DFT results

Bi<sub>2</sub>Te<sub>2</sub>Se, sheet / HSE / electron affinity (EA): 4.42 eV
NaCl-type SrSe(110), 13.2 Å film / PBE0@PBE / electron affinity (EA): 1.69 eV; vs experimental value: SrSe (Fm-3m): electron affinity = 1.77 eV (temperature dependence of conductivity and thermionic emission)